Simulation summary

With HSE06, we obtain for CsCl-type PuS a cell volume per atom of 20.9 Å3/atom. As measured, PuS (Fm-3m) has a volume of 21.21 Å³/atom (diffraction). With CAM-B3LYP, we obtain for orthorhombic CaZrO3 (Pnma) (+1.6% uniaxial strain along [010], other dimensions held) a strong-absorption edge at α = 10 × 10⁴ cm⁻¹ of 9.076 eV, a R(589 nm) of 8.216 %, a refractive index at a wavelength of 589 nm of 1.804, an imaginary refractive index (589 nm) of 0.000, a refractive index at a wavelength of 193 nm of 1.981 and an imaginary refractive index (193 nm) of 0.000. Measurements on unstrained CaZrO3 (orthorhombic perovskite, Pnma) find a refractive index of 2.06 (at 589 nm, greatest principal value). Calculations on CaRhAs (P2₁3) (under an applied pressure of 6 GPa) with r2SCAN yield a cell volume per atom of 20.3 Å3/atom. Calculations on orthorhombic BeSiN₂ (Pna2₁) ((001)-plane biaxial strain: +0.75%) with PET-OMAD-S (machine-learned potential) yield an energy relative to the unstrained structure of 1.642 meV atom⁻¹ and a ⟨σ_∥⟩ (tension positive) of 4.168 GPa. With PBEsol, we obtain for Cs₂InH₅ (P4/mmm) (+2% uniaxial deformation along [110]) an electron effective mass of 0.39 m₀. With PET-OMat-S (machine-learned potential), we obtain for Mg₄Sb₂N (I4/mmm) a cell volume per atom of 19.8 Å3/atom. With r2SCAN+D4, we obtain for MgTe (R3m) a cell volume per atom of 33.4 Å3/atom. As measured, MgTe (P63mc) has a volume of 32.42 Å³/atom (diffraction). With G0W0+BSE, we obtain for Li₃TaO₄ (I-43m) a lowest direct exciton binding energy of 1.297 eV, a lowest bright exciton energy of 6.271 eV and a RI at 589 nm (incl. excitons) of 1.889. Calculations on Sr₃CdSb₂O₉ (P-3m1) (using the Sr₃ZnSb₂O₉ cell parameters) with HSE06 yield a computed energy gap of 2.70 eV. Calculations on RhAu₈ (I4/mmm) (-3% uniaxial deformation along [001]) with SOGGA yield a cell volume per atom of 16.3 Å3/atom. With r2SCAN, we obtain for BaBiCuTe₃ (Cmcm) (using the BaYCuTe₃ cell parameters) a mean nearest-neighbour (NN) spacing of 2.878 Å and a Bi-site bond length averaged over the 6 nearest neighbours of 3.094 Å. Calculations on GeTi₂C₂Sn (I-4m2) with PET-OMat-S (machine-learned potential) yield a formation energy from the elements of 0.35 eV atom⁻¹.